PBEsol+D3(BJ) predicts that a 2D form of AlSe (uniaxial strain of +0.75% parallel to the shortest primitive vector) has an ionization energy of 5.11 eV.
PBE+U predicts that Ag2TlVF7 (Imma) has a volume per atom of 17.1 Å^3/atom.
PBE gives Li5CdAg6Sn4 (Fmm2) (-2% uniaxial strain parallel to [001]) a DOS within ~0.4 eV of E_F of 0.275 states/eV per atom, a ΔE vs. the undeformed cell of 1.440 meV per atom and a uniaxial stress σ (positive in tension) of -1.177 GPa.
GW (G₀W₀@PBE) predicts that ordered Sr0.5Ba0.5F2 (P4/mmm) has a theoretical E_gap of 9.42 eV.
PBE predicts that ScInSi2O7 (C2) (+3% [010] uniaxial strain, lateral dimensions fixed) has a ⟨d_NN⟩ of 1.743 angstrom, a shortest Si–neighbor distance in the first coordination shell of 1.629 angstrom and a longest Si bond length in the first coordination shell of 1.664 angstrom.
WC predicts that ordered Ta0.5Nb0.5C (R-3m) has a DOS within ~0.2 eV of E_F of 0.349 states/eV per atom and a mean magnitude of the group velocity on the Fermi surface of 7.343 10⁵ m/s.
rev-vdW-DF2 gives Pb2SnI6 (P3m1) ((0001)-plane biaxial strain: +4.5%) a volume per atom of 43.6 Å^3/atom.
PBEsol gives FeCo2 (R3m) ((10-10)-plane biaxial strain: +3%) a volume per atom of 11.4 Å^3/atom.
PBE+D3(BJ) predicts that WNbS3Te (P3m1) has a DOS within ~0.2 eV of E_F of 0.700 states/eV per atom, an elastic tensor component C11 of 78.44 GPa, an elastic tensor component C12 of 91.35 GPa, an elastic tensor component C13 of 22.70 GPa, an elastic tensor component C33 of 72.94 GPa and an elastic tensor component C44 of 18.55 GPa.
PBEsol gives delafossite CuInO2 (+2.25% biaxial strain in (11-20), no Poisson relaxation) (remark: doubtful: the gap is so narrow that the bands may be crossed or inverted) a theoretical min. direct gap of 0.450 eV.
PBEsol predicts that SrTiO3 (P4/mbm) has a lattice parameter a of 5.514 angstrom, a c lattice constant of 3.899 angstrom, a density ρ of 5.141 g/cm3, a ⟨d_NN⟩ of 2.108 angstrom and a shortest interatomic distance involving Ti of 1.950 angstrom. Experimentally, SrTiO3 (isometric, Pm-3m) has a density of 5.13 g/cm³ (single crystal).
LDA predicts that orthorhombic BaCl2 has an isotropic shear modulus μ (Hill approximation) of 15.83 GPa, a VRH Young's modulus of 42.34 GPa, a polycrystalline Poisson's ratio ν (Hill average) of 0.338, a longitudinal sound speed in the polycrystalline material of 3.894 km s⁻¹ and a polycrystalline transverse sound velocity of 1.929 km s⁻¹.
HSE06@PBE predicts that ordered Hf0.75Zr0.25O2 (P1) (P1 ordering, 41% unlike pairs) has a theoretical E_gap of 5.77 eV.
MACE-MPA-0 (machine-learned potential) predicts that Ta2B (P-3m1) has a frequency of the lowest Γ-point optical mode (negative values denote imaginary frequencies) of 103.9 cm⁻¹.
PBEsol predicts that Li2NiH4 (I4/mmm) has a density ρ of 2.275 g/cm3, a ⟨d_NN⟩ of 1.682 angstrom, a lattice parameter a of 4.570 angstrom, a c lattice constant of 5.355 angstrom and an average Ni-site bond length (4 nearest neighbors) of 1.515 angstrom.
Stillinger-Weber (force field) gives ordered Cd0.5Zn0.5Se (P3m1) a volume per atom of 25.1 Å^3/atom.
PBE gives SC16 AlAs a volume per atom of 21.6 Å^3/atom. When AlAs (F-43m) is measured, the volume is 22.67 Å³/atom (diffraction).
PBE gives MgTlH3 (Pm-3m) a m_h* (harmonic average over directions) of 0.411 m_0, an isotropic shear modulus μ (Hill approximation) of 28.48 GPa, a VRH Young's modulus of 68.72 GPa, an elastic tensor component C11 of 66.09 GPa and an elastic tensor component C12 of 25.46 GPa.
PET-OMat-S (machine-learned potential) predicts that a sheet of TiSSe has a frequency of the lowest Γ-point optical mode (negative values denote imaginary frequencies) of 74.15 cm⁻¹.
PBE predicts that Ti3GeO8 (P4/mmm) has a formation energy of -2.31 eV atom⁻¹.
r2SCAN predicts that ordered InTe0.5S0.5 (Fmmm) ((010)-plane biaxial strain: +1%) has a longest Te bond length in the first coordination shell of 2.822 angstrom and a perpendicular strain ε_⊥ along the (010) normal of -0.679 %.
PBEsol predicts that beta-NaFeO2-type ZnGeN2 has a volume per atom of 11.4 Å^3/atom. Measurements on it find a volume of 11.40 Å³/atom (diffraction).
r2SCAN predicts that a 2D form of VPBr (in-plane ε_xx = ε_yy = +2%) (remark: doubtful) has a magnetic moment of 0.19 Bohr magnetons per atom.
r2SCAN gives YSc4GaN6 (Cm) an electron effective mass m* of 0.30 m_0.
PBEsol predicts that ordered Hf0.5Zr0.5N (P4/mmm) ((001)-plane biaxial strain: -1%) has a perpendicular strain ε_⊥ along the (001) normal of 0.416 %.
PBE+D3 gives a 2D form of SnMgO2 (uniaxial strain of +3% parallel to the shortest primitive vector) a ΔE vs. the undeformed cell of 3.099 meV per atom and a 2D uniaxial stress σ (positive in tension) of 0.859 N/m.
LDA gives Ge2Y2Te5 (P-3m1) ((0001)-plane biaxial strain: -0.75%) a theoretical min. direct gap of 0.917 eV.
PBE predicts that HGaO2 (P213) has a total energy with respect to the Pmn21 structure of 98.93 meV per atom.
PBEsol gives CuGaTe2 (R3m) a formation energy of -0.20 eV atom⁻¹. In the lab, CuGaTe2 (I-42d) shows a formation enthalpy of -168.2 kJ/mol.
LDA gives Ta3AlC2 (P63/mmc) a DOS within ~0.4 eV of E_F of 0.197 states/eV per atom.
PBE predicts that HfZrTi2Si4 (Pm) ((001)-plane biaxial strain: -1%) has a longest Hf bond length in the first coordination shell of 2.842 angstrom and a perpendicular strain ε_⊥ along the (001) normal of 0.892 %.
MACE-MPA-0 (machine-learned potential) predicts that CoAuZn3 (P3m1) has a frequency of the lowest Γ-point optical mode (negative values denote imaginary frequencies) of 68.73 cm⁻¹.